DFT results

[PET-OMat-S (machine-learned potential)] monoclinic AuAg₆In₂ (space group C2/m, no. 12): volume = 18.9 Å³/atom
[DFT-PBEsol] monoclinic PdTe₅ (space group P2/m, no. 10): volume = 27.7 Å³/atom
[MACE-MPA-0 (machine-learned potential)] monoclinic Cs₃Bi₃S₃Te₂Se (space group Cm, no. 8): volume = 35.6 Å³/atom
[rev-vdW-DF2] monoclinic CaB₂F₈ (space group C2/m, no. 12): volume = 12.4 Å³/atom [lab value: CaB2F8 (Pbca): volume 12.56 Å³/atom (diffraction)]
[DFT-PBEsol] monoclinic Mg₂Au (space group C2/m, no. 12): volume = 18.4 Å³/atom [lab value: Mg2Au (Pnma): volume 19.01 Å³/atom (diffraction)]
[rev-vdW-DF2] hexagonal In₂TeSe (space group P6₃mc, no. 186): volume = 33.2 Å³/atom
[DFT-PBEsol] trigonal Co₂Ni₂Cu (space group P3̄m1, no. 164): volume = 10.5 Å³/atom
[PET-OMat-S (machine-learned potential)] orthorhombic europium(II) hydride (space group Pnma, no. 62): volume = 13.5 Å³/atom [lab value: volume 14.20 Å³/atom (diffraction)]
[DFT-PBEsol] In10N2As3PSb4 (space group Pm): volume = 27.6 Å³/atom
[DFT-PBEsol] triclinic AgZnGaS₃ (space group P1, no. 1) (remark: doubtful: it relaxed to a cell whose proportions differ from the given one's by over 8%): volume = 20.6 Å³/atom
[r2SCAN+rVV10] Zr4Ir4Si3Ge (space group Pm): volume = 16.1 Å³/atom
[DFT-PBEsol] hexagonal MgScAu₂ (space group P6₃/mmc, no. 194): volume = 18.9 Å³/atom
[DFT (r2SCAN)] cubic Sc₅CuSe₈ (space group F4̄3m, no. 216): volume = 24.4 Å³/atom
[PET-MAD-S 1.6 (machine-learned potential)] In2GaPSb2 (space group I-4m2): volume = 29.7 Å³/atom
[r2SCAN+D3(BJ)-ATM] monoclinic SrCuInSe₃ (space group P2₁/m, no. 11): volume = 24.2 Å³/atom
[DFT-PBEsol] orthorhombic Cs₂AgNbS₄ (space group Fddd, no. 70): volume = 31.4 Å³/atom [lab value: volume 32.21 Å³/atom (diffraction)]